Simulation summary

As measured, ZnO (P63mc) has a volume of 11.90 Å³/atom (293 K, diffraction).
Q: What does revTPSS give for CsCl-type ZnO?
A: The atomic volume is 9 Å³/atom.

Task: estimate the DFT-PBEsol result for Mg2Ge2P3As (Pm, #6) (P1 order with 58% unlike pairs).
Answer: atomic volume 23 Å³/atom

Q: What does DFT-r2SCAN give for PdCo2Pt5Ni2 (P2/m, #10)?
A: The atomic volume is 14 Å³/atom.

Task: estimate the PET-OMat-S (machine-learned potential) result for AlIrLi2 (I4/mmm).
Answer: atomic volume 14 Å³/atom